Br2 H1 La1 [P63/mmc], free-standing 2D crystal, 1 layer by rev-vdW-DF2 -> ionization energy 7.29 eV
Fe2PdMn3Ni9 [Imm2] by PET-OMat-S (machine-learned potential) -> volume 11.7 Å³/atom
cubic antiperovskite Ca3GeO, arsenic on the oxygen site (As_O), 1 in 7 by r2SCAN meta-GGA -> substitution energy 7.00 eV
Al1 As1 B2 P1 Sb1 [Cm] by DFT (PBEsol) -> formation energy 0.07 eV/atom
Ag1 Ga2 Sc2 [C2/m], (010) surface, 8.5 Å film by r2SCAN+SOC (remark: doubtful: it includes the strain energy of another functional's geometry) -> surface energy 1.51 J/m2
CaNi4Sn6 [I-42m] by GAM -> density of states within about 0.4 eV of the Fermi level 0.500 states/eV per atom
Co1 Rh1 Sb4 [Pc] by optPBE-vdW -> density of states within about 0.4 eV of the Fermi level 0.257 states/eV per atom
Mn2 Zn5, (001)-oriented film, about 10 Å thick ({11-23} on the underlying hexagonal axes), with Ni for the outermost Mn by DFT-LDA -> net magnetic moment 0.55 μB/atom
Cu4Si2SeS5 [Cm] by r2SCAN meta-GGA -> mean electron effective mass 0.52 m_e
Mg2ScPd2 [P-3m1], (10-11) surface, 12.7 Å film by HSE06 hybrid DFT -> theoretical band gap 0.00 eV
La2WO6 [Pmn21] by HISS+SOC -> theoretical band gap 5.10 eV
Hf1 Mn1 [Fd-3m], yttrium on the hafnium site (Y_Hf), 1 in 12 by r2SCAN meta-GGA (remark: doubtful) -> spin polarisation near the Fermi level -0.66 %
AgGa6Sn [P4/mmm], neutral Ga-on-Ag antisite, 32-atom cell by r2SCAN+rVV10 (remark: doubtful) -> density of states within about 0.4 eV of the Fermi level 0.345 states/eV per atom
Mn1 Na1 O4 Rb2 [P21/m], (010) surface, 14.9 Å film by DFT (PBEsol) -> largest spin moment on one atom 1.447 μB
Ga1 Hf1 Mn4 [F-43m], neutral vacant hafnium site (Va_Hf), 24-atom cell by PBEsol+DMFT -> largest lasting moment of a d shell in the paramagnet 1.220 μB, largest instantaneous moment of a d shell 2.364 μB
β-Ni2P2O7, (110) surface, 9.9 Å film by vdW-DF-cx (remark: not the ground state) -> largest spin moment on one atom 1.629 μB
UPdIn [P-62m] by HSE12 -> net magnetic moment 0.76 μB/atom; vs lab value: saturation moment per atom = 0.1 μB (ZrNiAl type, single crystal, square-up +-++- structure below 8.5 K, neutron diffraction)
Y2Cu2Ga [C2/c], (010) surface, 8.1 Å film by r2SCAN meta-GGA -> surface energy 1.36 J/m2
Mg1 Pt8 [I4/mmm], (110) surface, 5.9 Å film by DFT (PBEsol) -> density of states within about 0.2 eV of the Fermi level 1.347 states/eV per atom
Ag1 C1 N1 O1 [Cmcm], chromium on the silver site (Cr_Ag), 25% Cr by r2SCAN meta-GGA (remark: doubtful: the moment doesn't fit the electron count, so bands are partly filled on this k-mesh) -> net spin moment of the cell 4.075 μB, largest spin moment on one atom 3.743 μB
ordered Zr0.5Ti0.5O2 [Cm] by HSE06 hybrid DFT -> theoretical band gap 4.55 eV; vs lab value: Zr0.5Ti0.5O2 (alloy, Pbcn): band gap = 3.65 eV (diffuse reflectance at room temperature)
WMo2ReS8 [Cm], sheet, 2 layers by r2SCAN+D3(BJ) -> theoretical band gap 0.00 eV
Al1 Ca1 Ga2 [Pnma], neutral calcium-on-gallium antisite (Ca_Ga) (4-fold site), 32-atom cell by HSE06 hybrid DFT -> density of states within about 0.4 eV of the Fermi level 0.209 states/eV per atom
Ni3 Ti7 [P63mc] by r2SCAN meta-GGA -> volume 15.2 Å³/atom
Al1 Cu1 La1 Si2 [I-4m2] by PET-OMat-S (machine-learned potential) (remark: without LO-TO splitting) -> highest zone-center phonon frequency 361 cm-1
Al1 Pd2 Pt13 [Amm2], close pair by HSE06 hybrid DFT (remark: doubtful: it includes the strain energy of another functional's geometry) -> interaction energy of the pair (negative for attraction) 0.302 eV
Bi1 F2 Sr2 [I4/mmm], (101) surface, 11.6 Å film by HSE06 hybrid DFT (remark: doubtful) -> work function 1.89 eV
Cd5 S4 Se2 Zn1 [Pmm2], neutral zinc-on-cadmium antisite (Zn_Cd) (next to 3 S and 1 Se), 24-atom cell, from the pure elements by BEEF-vdW (remark: doubtful: it includes the strain energy of another functional's geometry) -> formation energy -0.45 eV
As4 Ga3 In3 Sb2 [Pm], neutral vacant gallium site (Va_Ga) (site 3 of 3), 24-atom cell by r2SCAN meta-GGA -> mean outward shift of the defect site's first shell of neighbours -0.508 Å, largest shift of a host atom 2.097 Å
Ag2 Ba1 Sb2 [P4/nmm] by DFT (PBEsol) -> elastic constant C33 80.39 GPa, elastic constant C44 24.18 GPa, Poisson's ratio (Hill average) 0.354, longitudinal speed of sound in a polycrystal 3.390 km/s, transverse speed of sound in a polycrystal 1.613 km/s, elastic Debye temperature 182.1 K
Hg3STe2 [Imm2], (010) surface, 20.1 Å film by DFT-LDA (remark: doubtful: the k-points may have missed a band edge, or a crossing of bands) -> electron affinity 5.14 eV
Br1 Cu1 O2, (11-20)-oriented film, about 9 Å thick (on the ordered crystal's own axes), with Co for the outermost Cu by DFT (PBEsol) -> density of states within about 0.2 eV of the Fermi level 0.664 states/eV per atom, spin polarisation near the Fermi level -1.99 %, largest spin moment on one atom 1.527 μB